FeGa2Ge2W (space group P-4m2) by r2SCAN -> density of states within about 0.4 eV of the Fermi energy 0.332 states/eV per atom, spin polarization P close to the Fermi level -33.40 %, largest single-site spin moment (m_max) 2.197 μ_B
indium tantalate (InTaO4), (001) film, thickness t ≈ 8 Å by PBEsol -> IP 6.6 eV
CaCuZn4 (space group Cmmm) by MACE-MPA-0 (machine-learned potential) -> ΔH_f -0.2 eV atom⁻¹
Cu2Ni2Ru (space group C2/m) by SevenNet-l3i5 (machine-learned potential) -> lowest q = 0 optical phonon frequency ν_opt (minus sign if imaginary) 136.4 1/cm
Se2TaTe2W (space group P3m1), Bi dopant on a Se site (Bi(Se)) (next to 3 W), on 1 of 8 sublattice sites by LDA (remark: doubtful) -> density of states within about 0.4 eV of the Fermi energy 0.532 states/eV per atom
gallium oxide (Ga2O3) (space group R-3) by PBE -> volume 11 A^3/atom; vs experimental value: Ga2O3 (C2/m): volume 10.44 Å³/atom (273 K, diffraction)
Sc2TiSiO7 (space group Cm), neutral O interstitial, 33-atom cell, from the pure elements by LDA (remark: doubtful: it includes the strain energy of another functional's geometry) -> energy of formation 0.3 eV
AgH2LiPd (space group Cmcm) by PBE (remark: doubtful: it relaxed to a cell whose proportions differ from the given one's by over 8%) -> density of states within about 0.4 eV of the Fermi energy 0.121 states/eV per atom, highest zone-center phonon frequency of the computed cell 1630 1/cm, ΔE_mix vs. I4/mmm Li2PdH2 and I4/mmm Ag2PdH2 -13.20 meV/atom
MoSi6W2 (space group C222) by PBEsol -> ΔH_f -0.4 eV atom⁻¹
GeO8Si3 (space group C2), neutral O vacancy (V(O)) (site 2 of 4), 24-atom cell, chemical potentials of the pure elements by PBE (remark: doubtful) -> energy of formation 4.8 eV
AlGaN2(11-20) surface (space group P3m1), 6.3 Å slab by HSE06@PBE -> calculated E_g (direct) 3.405 eV
RuSc, (110) film, thickness ≈ 9 Å, Hf substituted for the outermost Sc by PBE+SOC -> vacuum work function 4.3 eV